{"formula": "Al2CaO6Sr", "sg": "P4/mmm", "xc": "MACE-MPA-0 (machine-learned potential)", "average volume per atom [Å³ per atom]": 11.2}
{"formula": "Al4Mg3", "sg": "C2/m", "case": "-1% (001) biaxial strain", "xc": "DFT-PBE", "N(EF) [states/eV per atom]": 0.362}
{"formula": "OSn", "sg": "Pmn2_1", "xc": "DFT-PBE", "directionally averaged hole effective mass (harmonic mean) [mₑ]": 0.859}
{"formula": "AlIn5P6", "sg": "Cm", "xc": "SevenNet-l3i5 (machine-learned potential)", "Voigt–Reuss–Hill shear modulus [GPa]": 38.41, "VRH-averaged elastic modulus E [GPa]": 95.69, "isotropic Poisson ratio (VRH)": 0.246, "empirical Vickers hardness estimate [GPa]": 5.800, "polycrystalline P-wave velocity [km/s]": 5.165, "transverse sound velocity vt of the polycrystalline aggregate [km/s]": 3.000}
{"formula": "AlGaN2", "sg": "P3m1", "xc": "SevenNet-0+D3(BJ) (machine-learned potential)", "average volume per atom [Å³ per atom]": 10.9}
{"formula": "Mo3SeTe7W", "sg": "P3m1", "xc": "rev-vdW-DF2", "effective mass of electrons [mₑ]": 0.82}
{"formula": "Ta3Si", "sg": "P42/n", "case": "-1.6% uniaxial strain along [001]", "xc": "DFT-PBEsol", "average volume per atom [Å³ per atom]": 16.4}
{"formula": "Pb2S6Ti", "sg": "P-3m1", "xc": "DFT-PBE", "remark": "doubtful: it includes the strain energy of another functional's geometry", "formation energy per atom [eV/atom]": -0.36}
{"formula": "Co2F10MgZn", "sg": "C2", "xc": "SevenNet-0 (machine-learned potential)", "lowest zone-center optical phonon frequency (negative if imaginary) [cm-1]": 12.76}
{"formula": "γ-AlHO2", "sg": "Cmc2_1", "case": "+1.6% (010) biaxial strain", "xc": "PBE+D3(BJ)", "length of lattice vector a [Å]": 2.921, "b-axis length [Å]": 11.79, "cell length c [Å]": 3.780, "mass density [g/cm3]": 3.060, "⟨dNN⟩ [Å]": 1.463, "d_max from O to its first coordination shell [Å]": 1.964, "measured": "AlHO2 (Cmc21): a = 2.876, b = 12.24, c = 3.709 Å (diffraction, on the paper's own axes); unstrained AlHO2 (phase not stated): density 3.01 g/cm³"}
{"formula": "HfN5Nb2Ti2", "sg": "R3m", "case": "+1% [0001] uniaxial strain", "xc": "DFT-PBE", "strain-induced change in total energy [meV atom⁻¹]": 1.139, "axial stress under uniaxial loading (tensile positive) [GPa]": 3.463}
{"formula": "CoFeNiPb", "sg": "F-43m", "xc": "WC", "magnetic moment per atom [μB per atom]": 1.14}
{"formula": "CGePb2", "sg": "P-4m2", "xc": "DFT-r2SCAN", "mass density [g/cm3]": 8.280, "⟨dNN⟩ [Å]": 2.471, "length of lattice vector a [Å]": 4.087, "cell length c [Å]": 5.991, "mean distance between the lead site and the 2 closest atoms [Å]": 2.400}
{"formula": "Ba2O6SbV", "sg": "P4/mmm", "case": "moments aligned ferromagnetically", "xc": "DFT-HSE06", "computed energy band gap [eV]": 0.00}
{"formula": "Pd2Si", "sg": "Fm-3m", "case": "under biaxial strain of +1.5% in the (001) plane, other dimensions fixed", "xc": "DFT-PBEsol", "remark": "without LO-TO splitting", "ω_max(Γ) [cm-1]": 306}
{"formula": "O8Si2TaY", "sg": "I-4m2", "xc": "mBJ", "computed direct band gap [eV]": 4.947}
{"formula": "Ga4Se7Sn", "sg": "Pc", "case": "+0.5% [001] uniaxial strain", "xc": "DFT-PBEsol", "effective mass of electrons [mₑ]": 0.25}
{"formula": "BiGeSbSe4", "sg": "I-4m2", "case": "at p = 6 GPa", "xc": "DFT-r2SCAN", "average volume per atom [Å³ per atom]": 24.7}
{"formula": "CuMg2", "sg": "Fddd", "case": "-2% [010] uniaxial strain", "xc": "EAM (force field)", "remark": "doubtful: it relaxed to a cell whose proportions differ from the given one's by over 8%", "average volume per atom [Å³ per atom]": 19.5, "measured": "unstrained CuMg2 (Fddd): volume 18.22 Å³/atom (diffraction)"}
{"formula": "Mg4IBr7", "sg": "Cm", "xc": "PBE0", "computed direct band gap [eV]": 4.729}
{"formula": "α-cristobalite O2Si", "xc": "BKS (force field)", "energy relative to the I-4m2 phase [meV atom⁻¹]": -232.7}
{"formula": "AgO4I", "sg": "I-42m", "case": "+0.5% biaxial strain in the (001) plane", "xc": "DFT-HSE06", "computed energy band gap [eV]": 1.70, "measured": "unstrained AgO4I (I41/a): band gap 1.69 eV (direct)"}
{"formula": "CCrMoN", "sg": "Cm", "xc": "DFT-PBEsol", "mass density [g/cm3]": 7.636, "⟨dNN⟩ [Å]": 1.979, "length of lattice vector a [Å]": 5.481, "b-axis length [Å]": 2.841, "cell length c [Å]": 5.411, "conventional unit cell angle β [°]": 116.1}
{"formula": "1T-Se2Sn", "case": "at p = 2 GPa", "xc": "PBE+D3(BJ)", "volumetric strain [%]": -5.232}
{"formula": "AgGeLi2", "sg": "R-3m", "xc": "DFT (LDA)", "density of electronic states g(E) within roughly 0.4 eV on either side of the Fermi level [states/eV per atom]": 0.192}
{"formula": "Zr2SnPtS8", "sg": "C2/c", "xc": "PET-OMat-S (machine-learned potential)", "formation energy per atom [eV/atom]": -0.90}
{"formula": "cubic perovskite O3SrTi", "case": "+2.4% (110) biaxial strain", "xc": "DFT-PBE", "strain-induced change in total energy [meV atom⁻¹]": 14.03, "avg. in-plane stress (+ = tension) [GPa]": 7.651}
{"formula": "Hf2N3V", "sg": "P-3m1", "case": "+1.2% (11-20) biaxial strain", "xc": "LAK", "density of electronic states g(E) within roughly 0.4 eV on either side of the Fermi level [states/eV per atom]": 0.422}
{"formula": "B2Te5", "sg": "I4/m", "xc": "DFT-PBE", "remark": "doubtful", "mean electronic dielectric constant ε∞": 14.39, "directionally averaged long-wavelength refractive index": 3.793}
{"formula": "3C-CSi", "sg": "F-43m", "xc": "DFT-r2SCAN", "incompressibility [GPa]": 227, "measured": "bulk modulus 224 GPa (β (cubic))"}
{"formula": "AsZr", "sg": "F-43m", "xc": "WC", "average volume per atom [Å³ per atom]": 27.0, "measured": "AsZr (P63/mmc): volume 20.16 Å³/atom (diffraction)"}
{"formula": "LaO3Ti", "sg": "R-3", "xc": "DFT-PBE", "density of electronic states g(E) within roughly 0.2 eV on either side of the Fermi level [states/eV per atom]": 0.418, "DOS spin polarization near EF [%]": 97.59, "maximum site-projected spin moment [μB]": 0.600, "measured": "LaO3Ti (Pnma): ordered moment 0.45 μB (for Ti, 10 K, G-type antiferromagnet, powder neutron diffraction)"}